{"compound": "BIn5N6", "space_group": "P3m1, #156", "method": "GGA-PBEsol", "formation energy [eV/atom]": 0.10}
{"compound": "C3NbTa2", "space_group": "C2/m, #12", "system": "C2/m order", "method": "GGA-PBEsol", "remark": "doubtful: it includes the strain energy of another functional's geometry", "formation energy [eV/atom]": -0.63}
{"compound": "Mg2Sn2S3Se", "space_group": "Pm", "method": "rev-vdW-DF2", "remark": "doubtful: it includes the strain energy of another functional's geometry", "formation energy [eV/atom]": -0.92}
{"compound": "AgCu2Sn", "space_group": "Pmm2, #25", "method": "MACE-MPA-0 (machine-learned potential)", "formation energy [eV/atom]": 0.06}
{"compound": "CdMg2Pb", "space_group": "Pmm2, #25", "method": "MACE-MPA-0 (machine-learned potential)", "formation energy [eV/atom]": -0.05}
{"compound": "Ba3O9Ti2Zr", "space_group": "Amm2, #38", "method": "r²SCAN", "remark": "doubtful: it includes the strain energy of another functional's geometry", "formation energy [eV/atom]": -3.44}
{"compound": "CoTi", "space_group": "P-6m2, #187", "method": "GGA-PBEsol", "formation energy [eV/atom]": -0.03, "lab value": "CoTi (Pm-3m): formation enthalpy = -0.428 eV/atom (298 K, direct synthesis calorimetry)"}
{"compound": "Suzuki-type Cl8Li6Mg", "method": "r²SCAN", "remark": "doubtful: it includes the strain energy of another functional's geometry", "formation energy [eV/atom]": -2.10}
{"compound": "AgBi2In", "space_group": "Immm, #71", "method": "GGA-PBE", "formation energy [eV/atom]": 0.10}
{"compound": "AlB3N3P", "space_group": "Cm, #8", "method": "PBE+D3(BJ)", "formation energy [eV/atom]": -0.56}
{"compound": "Te4TiZr", "space_group": "P2/m, #10", "method": "SevenNet-0 (machine-learned potential)", "remark": "doubtful: it includes the strain energy of another functional's geometry", "formation energy [eV/atom]": -0.81}
{"compound": "AgCu2Ga", "space_group": "F-43m, #216", "method": "GGA-PBE", "formation energy [eV/atom]": 0.01}
{"compound": "La2CH", "space_group": "R-3m, #166", "method": "PBE+D3(BJ)", "remark": "doubtful: it includes the strain energy of another functional's geometry", "formation energy [eV/atom]": -0.27}
{"compound": "CaPdF6", "space_group": "R-3", "method": "PET-MAD-S 1.6 (machine-learned potential)", "remark": "doubtful: it relaxed to a cell whose proportions differ from the given one's by over 8%", "formation energy [eV/atom]": -2.53}
{"compound": "As2Pb4S5Te2", "space_group": "R-3m, #166", "method": "r2SCAN+rVV10", "formation energy [eV/atom]": -0.45}
{"compound": "Ge3Si3Sn2", "space_group": "Cm, #8", "method": "GGA-PBEsol", "formation energy [eV/atom]": 0.07}